hafnium zirconium tantalum selenide Hf2ZrTaSe8, 2D sheet by PBEsol -> mean density of states in a window of roughly ±0.2 eV centred on EF 0.310 states/eV per atom
cubic intermetallic NiHg4 (space group Im-3m, No. 229), under 6 GPa pressure by LDA (remark: doubtful) -> mean density of states in a window of roughly ±0.2 eV centred on EF 0.293 states/eV per atom
MnFePb4 (space group I422) by r²SCAN -> mean density of states in a window of roughly ±0.2 eV centred on EF 0.505 states/eV per atom, spin polarisation near the Fermi level -23.10 %, maximum spin magnetic moment on a single atom 3.745 Bohr magnetons
orthorhombic intermetallic NbTa5IrPt (space group Pmm2, No. 25), +2% biaxial strain in (100), no Poisson relaxation by PBE -> mean density of states in a window of roughly ±0.2 eV centred on EF 0.759 states/eV per atom, strain energy 23.01 meV atom⁻¹, mean in-plane stress σ∥ (positive = tensile) 10.27 GPa
vanadium tungsten selenide VWSe4, 2D sheet, biaxially strained in plane by +4% by PBEsol -> mean density of states in a window of roughly ±0.2 eV centred on EF 0.604 states/eV per atom, maximum spin magnetic moment on a single atom 0.000 Bohr magnetons, strain energy 34.80 meV atom⁻¹, mean normal membrane stress (tension positive) 4.393 N/m
orthorhombic intermetallic Hf4Ta3 (space group Imm2, No. 44) by WC -> mean density of states in a window of roughly ±0.2 eV centred on EF 1.293 states/eV per atom
tetragonal potassium manganese phosphide KMnP (space group P4/nmm, No. 129), under 4 GPa pressure by LDA (remark: not the ground state) -> mean density of states in a window of roughly ±0.2 eV centred on EF 0.658 states/eV per atom, spin polarisation near the Fermi level -30.00 %, maximum spin magnetic moment on a single atom 1.362 Bohr magnetons; vs experimental value: KMnP (P4/nmm) at ambient pressure: ordered moment 3.96 μB (powder, for Mn, 12 K, neutron diffraction)
monoclinic WNbGeSi3 (space group Cm, No. 8), under 2 GPa pressure by PBE -> mean density of states in a window of roughly ±0.2 eV centred on EF 0.257 states/eV per atom
tetragonal hafnium tin telluride HfSnTe4 (space group P-4m2, No. 115) by LAK -> mean density of states in a window of roughly ±0.2 eV centred on EF 0.393 states/eV per atom
hcp iron (space group P6_3/mmc, No. 194), under 6 GPa pressure by PBEsol -> mean density of states in a window of roughly ±0.2 eV centred on EF 1.147 states/eV per atom, average vF 3.796 10⁵ m/s
hexagonal chromium vanadium sulfide CrVS4 (space group P-6m2, No. 187), +4.5% shear deformation between [11-20] and [0001] by LDA -> mean density of states in a window of roughly ±0.2 eV centred on EF 0.506 states/eV per atom, maximum spin magnetic moment on a single atom 0.000 Bohr magnetons
monoclinic tantalum niobium molybdenum arsenide TaNbMo2As4 (space group Pm, No. 6), -2.4% equibiaxial strain in (001) by PBEsol -> mean density of states in a window of roughly ±0.2 eV centred on EF 0.567 states/eV per atom